formula; space group; method; remark; formation energy [eV/atom]; measured
IrNi3Si2; P-3m1; PBE; -; -0.51; -
HgTl2Te4; I-4; PBEsol; -; -0.09; -
CoNi2B3; C2/m, No. 12; LDA; doubtful: it includes the strain energy of another functional's geometry; -0.36; -
LiTaO3; R-3c; SevenNet-l3i5 (machine-learned potential); -; -2.70; LiTaO3 (rhombohedral, R3c): formation enthalpy -1416 kJ/mol (powder, 298 K, oxide melt solution calorimetry with thermochemical cycle)
CaCo2Ag3; P6/mmm; PBE; -; 0.18; -
Cs6Gd4Hg12Tl; Immm, No. 71; PBE+U; -; -0.14; -
CuHgS2; P-6m2, No. 187; r2SCAN+D3(BJ); doubtful: it includes the strain energy of another functional's geometry; -0.03; -
ScIn3C3; P-6m2; PET-OMat-S (machine-learned potential); -; 0.93; -
Ge2BiSb3Se8; Pm, No. 6; PBEsol; -; -0.08; -
LiPdGa2; Fm-3m; PBEsol; -; -0.55; -
Ba2SiVS6; P-3m1, No. 164; PBE; doubtful: it includes the strain energy of another functional's geometry; -1.28; -
HgCd3S2Se2; P3m1, No. 156; PBEsol; -; -0.47; -
HfTiMo2S8; C2/m; r2SCAN; -; -1.10; -
In2Ga2SeTe3; Fmm2, No. 42; r2SCAN+rVV10; doubtful: it includes the strain energy of another functional's geometry; -0.39; -
RbGeVO4; Pna2_1, No. 33; PBE+U; -; -2.25; -
B4N3Sb; Pmm2; r2SCAN; doubtful: it includes the strain energy of another functional's geometry; 0.11; -